[PBEsol] cubic triiron aluminide (Fm3̄m): formation energy = -0.19 eV/atom; vs experiment: formation enthalpy -78 kJ/mol (assessed experimental data)
[PBEsol] trigonal VWMn₄ (P3̄m1): formation energy = -0.15 eV/atom
[rVV10] rhombohedral uranium difluoride dioxide (R3̄m): formation energy = -3.39 eV/atom; vs experiment: formation enthalpy -1653.5 kJ/mol (single crystal, 298.15 K, solution calorimetry)
[r2SCAN] rhombohedral Cs₃SbF₆ (R3): formation energy = -2.82 eV/atom
[r2SCAN+D4] orthorhombic C₂N₂S (Cmce): formation energy = 0.59 eV/atom
[HSE06] tetragonal CrMoS₄Cl (P4/nmm) (remark: doubtful: it includes the strain energy of another functional's geometry): formation energy = -0.45 eV/atom
[r2SCAN-L] CsKMgPb (Amm2): formation energy = -0.19 eV/atom
[HSE06] hexagonal CaHgGe (P6₃mc) (remark: doubtful: it includes the strain energy of another functional's geometry): formation energy = -0.50 eV/atom
[BEEF-vdW] tetragonal TaRhAuZn (I4̄m2): formation energy = -0.16 eV/atom
[HSE06] Mg4Pd3Au (R-3m): formation energy = -0.79 eV/atom
[HSE06] SbGaBr6 (R-3) (remark: doubtful: it includes the strain energy of another functional's geometry): formation energy = -0.69 eV/atom
[r2SCAN] tetragonal La₂Li₃AlSn₄ (P4̄m2): formation energy = -0.65 eV/atom
[r2SCAN] trigonal HgGeTeO₆ (P312): formation energy = -1.23 eV/atom
[MS-B86bl] trigonal Au₂SnP₂ (P3̄m1) (remark: doubtful: it includes the strain energy of another functional's geometry): formation energy = 0.18 eV/atom
[HSE06] hexagonal Li₅Si (P6̄2m) (remark: doubtful: it includes the strain energy of another functional's geometry): formation energy = -0.16 eV/atom
[HSE06] MnInF6 (R-3m): formation energy = -2.21 eV/atom